First-principles data

Task: estimate the rVV10 result for CaCu5-type LaNi5.
Answer: mean atomic volume 15 A^3/atom
In experiments on LaNi5 (P6/mmm), the volume is 14.46 Å³/atom (diffraction).

Task: estimate the DFT-r2SCAN result for A15 Cr3Si.
Answer: mean atomic volume 11 A^3/atom
In the lab, it shows a volume of 11.81 Å³/atom (diffraction).

Task: estimate the vdW-DF3-opt2 result for AlH3 (space group R-3c).
Answer: mean atomic volume 8 A^3/atom
In the lab, AlH3 (Pnnm) shows a volume of 9.52 Å³/atom (293 K, diffraction).

Q: What does HSEsol give for LaAu2Ge2 (space group I4/mmm)?
A: The mean atomic volume is 20 A^3/atom.

Q: What does r2SCAN+rVV10 give for M'-YTaO4 (space group P2/c)?
A: The mean atomic volume is 12 A^3/atom.
When YTaO4 (P2/c) is measured, the volume is 12.21 Å³/atom (diffraction).

Task: estimate the B3LYP result for NiAs-type PtSn (space group P6_3/mmc).
Answer: mean atomic volume 21 A^3/atom
Experimentally, it has a volume of 19.81 Å³/atom (diffraction).

Q: What does HSEsol give for MgCu2-type CeAl2?
A: The mean atomic volume is 21 A^3/atom.
When it is measured, the volume is 21.74 Å³/atom (diffraction).

Task: estimate the r2SCAN0 result for γ'-Bi2MoO6.
Answer: mean atomic volume 15 A^3/atom
Experimentally, Bi2MoO6 (Pca21) has a volume of 13.64 Å³/atom (diffraction).

Task: estimate the rev-vdW-DF2 result for orthorhombic YFeO3.
Answer: mean atomic volume 11 A^3/atom
Experiment gives it a volume of 11.19 Å³/atom (diffraction).

Task: estimate the revPBE result for the cesium terbium cadmium selenide CsTbCdSe3 (space group Cmcm).
Answer: mean atomic volume 35 A^3/atom
Experimentally, it has a volume of 31.23 Å³/atom (153 K, diffraction).

Task: estimate the rev-vdW-DF2 result for diamond (C).
Answer: mean atomic volume 6 A^3/atom
Experimentally, it has a volume of 5.67 Å³/atom (303 K, diffraction).

Task: estimate the revPBE result for the barium mercury sulfide BaHgS2 (space group Pmc2_1).
Answer: mean atomic volume 30 A^3/atom
Measurements on it find a volume of 27.86 Å³/atom (296 K, diffraction).